[r2SCAN+U] NaCuMnO4 in Pm, no. 6: volume = 11 Å3/atom
[r2SCAN] Ca2MgP2 in P2_1/c, no. 14: volume = 23 Å3/atom
[r2SCAN+U] NaAlSiO4 in R3, no spin: volume = 13 Å3/atom; vs experiment: NaAlSiO4 (P32): volume = 13.44 Å³/atom (300 K, diffraction)
[r2SCAN] Ta4GeAs3 in Pmm2, no. 25: volume = 17 Å3/atom